First-principles data

crystal	symmetry	system	functional	remark	highest-frequency Γ mode without LO–TO splitting [cm⁻¹]	lab value
tetragonal Ca₂FeNbO₆	P4/mmm	-	CHGNet 0.3.0 (machine-learned potential)	without LO-TO splitting	734	-
tetragonal RuCoNiSi₆	I4mm	-	MACE-MPA-0 (machine-learned potential)	without LO-TO splitting	360	-
γ-TiCu	-	at 1.5 GPa	EAM (force field)	without LO-TO splitting	274	-
zinc blende SiGe	-	ε_biax = +0.8% in the (110) plane	GFN1-xTB (tight binding)	without LO-TO splitting	329	Si0.5Ge0.5 (diamond-type random alloy, Fd-3m): highest zone-centre phonon 490 cm⁻¹ (film, 300 K, Raman scattering)
trigonal NbS₂	P3̄m1	ε_biax = +2% in the (0001) plane	r2SCAN+rVV10	without LO-TO splitting	387	unstrained NbS2 (3-layer polytype, R3m): highest zone-centre phonon 450 cm⁻¹ (Raman spectroscopy)
rock salt PbS	-	-	SevenNet-l3i5 (machine-learned potential)	without LO-TO splitting	36	highest zone-centre phonon 65 cm⁻¹ (at 300 K)
rhombohedral LaAlO₃	R3̄c	+3% equibiaxial strain in (0001), other strain components zero	LDA	without LO-TO splitting	703	-
PbMoS4	Cmmm	-	MACE-MPA-0 (machine-learned potential)	without LO-TO splitting	329	-
rhombohedral Al₂PAs	R3m	constrained to the Ga₂PAs lattice	GFN1-xTB (tight binding)	without LO-TO splitting	344	-
theta-Al₂O₃	C2/m	-	rigid-ion Morse (force field)	without LO-TO splitting	933	Al2O3 (corundum, R-3c): highest zone-centre phonon 751 cm⁻¹ (ceramic, Raman backscattering)
rhombohedral CdZnTe₂	R3m	ε_biax = -1.2% in the (0001) plane	PET-OMat-S (machine-learned potential)	without LO-TO splitting	166	-
monoclinic PdPtSi₂	P2₁/m	-	PET-OMat-S (machine-learned potential)	without LO-TO splitting	386	-
tetragonal PdFeCo₃Ni₃	P4mm	-	PET-OMat-S (machine-learned potential)	without LO-TO splitting	263	-
rhombohedral CuSbS₂	R3m	-	PET-OMat-S (machine-learned potential)	without LO-TO splitting	298	CuSbS2 (chalcostibite, Pnma): highest zone-centre phonon 335 cm⁻¹ (film, Raman)
TaRuNi2	P4/mmm	-	PBE	without LO-TO splitting	252	-
B20 FeSi	-	uniaxial [001] strain of -3%, laterally clamped	PBE	without LO-TO splitting	494	unstrained FeSi (cubic B20, P213): highest zone-centre phonon 436 cm⁻¹ (Raman scattering)
hexagonal TaNbN₂	P6̄m2	-	PBE	without LO-TO splitting	597	-
SnSi5	P3m1	-	PBEsol	without LO-TO splitting	481	-
rhombohedral InGaAsSb	R3m	-	PBEsol	without LO-TO splitting	240	-
2H-WTe₂	-	-	LDA	without LO-TO splitting	246	-
monoclinic SnGe₉	Cm	-	PET-OMAD-S (machine-learned potential)	without LO-TO splitting	276	-
Ruddlesden-Popper Sr2TiO4	I4/mmm	-1.5% biaxial strain in the (100) plane	PBEsol	without LO-TO splitting	588	unstrained Sr2TiO4 (I4/mmm): highest zone-centre phonon 578 cm⁻¹ (powder, Raman)
tetragonal TlScTe₂	P4/mmm	-	PET-OMat-S (machine-learned potential)	without LO-TO splitting	99	-
half-Heusler ScNiBi	-	ε_biax = -1.6% in the (001) plane	SevenNet-0 (machine-learned potential)	without LO-TO splitting	191	-
monoclinic RuFeTe₂Se₂	P2/m	-	PBE	doubtful; without LO-TO splitting	288	-
tetragonal NaAuSe	P4/nmm	-	PET-MAD-S 1.6 (machine-learned potential)	without LO-TO splitting	157	-
trigonal Ba₂OTe	P3m1	at 4.5 GPa	SevenNet-0 (machine-learned potential)	without LO-TO splitting	338	-
half-Heusler ZrCoAs	-	-	PBEsol	without LO-TO splitting	258	-
tetragonal ScCd₂VO₆	P4/mmm	-	PET-OMat-S (machine-learned potential)	without LO-TO splitting	777	-
TiWTe8	P422	-	WC	without LO-TO splitting	243	-
cubic ZrPd₅	F4̄3m	-	EAM (force field)	without LO-TO splitting	307	-
Cu2O	Pn-3m	+6.75% shear strain between [001] and [110]	PET-OMat-S (machine-learned potential)	without LO-TO splitting	638	unstrained Cu2O (cuprite, Pn-3m): highest zone-centre phonon 605 cm⁻¹ (single crystal, infrared reflectance with Kramers-Kronig transformation)